First-principles data

When Fe$_7$Co$_5$Ni$_2$ intermetallic (Cmmm) is calculated with PBE, the net spin moment is 2.11 μB/atom. When Ge substituting for B in Sr2MgB2O6 (C2/m) (25% Ge) is calculated with PBE, the computed maximum bandgap in the neighbourhood of the Fermi energy is 2.212 eV and the computed HOMO-LUMO gap is 0.352 eV. Experiment gives undoped Sr2MgB2O6 (C2/m) an optical gap of 7.21 eV (single crystal, UV cut-off edge in transmission). When Sr$_3$CaPb$_2$Ti$_2$O$_{12}$ (P-4) is calculated with MACE-MPA-0 (machine-learned potential) (remark: doubtful: the cell and its end members may not have kept one structure), the E$_{mix}$ (ref. Sr$_2$PbTiO$_6$ and Ca$_2$PbTiO$_6$, both I4/m) is 1.313 meV atom⁻¹. We ran LDA on Y2ScInF12 (No. 121) and found that its computed energy band gap is 5.21 eV. When BiSb$_3$S$_3$Te$_3$ (Cm) is calculated with PBE+D3(BJ), the ΔH$_f$ is -0.24 eV atom⁻¹. We ran WC on a neutral Va$_{\mathrm{W}}$ center in hafnium tungsten niobium oxide HfW$_2$NbO$_8$ (P2/m) (cell size N$_{atoms}$ = 24) and found that its N(E) within ~0.4 eV of E$_F$ is 0.309 states/eV per atom. When a (110)-oriented surface of zinc-blende GaBi (F-43m) (t$_{film}$ = 6.8 Å) is calculated with WC, the N(E) within ~0.2 eV of E$_F$ is 0.150 states/eV per atom. We ran PBEsol on PtPdSi (P-62m) and found that its ΔH$_f$ is -0.77 eV atom⁻¹.